Calculated properties

Tl4CdI6 in P4/mnc, No. 128 by PBE+D3 => heat of formation -0.63 eV/atom
ferruccite (NaBF4) in Cmcm, No. 63 by RPBE => heat of formation -2.88 eV/atom; vs observed: formation enthalpy = -1845 kJ/mol (298 K, Kubaschewski's thermochemical tables)
HgSO4 in Pmn21, No. 31 by optB86b-vdW => heat of formation -1.08 eV/atom; vs observed: formation enthalpy = -704 kJ/mol (orthorhombic)
BaSn2S5 in Pccn, No. 56 by PBE => heat of formation -0.85 eV/atom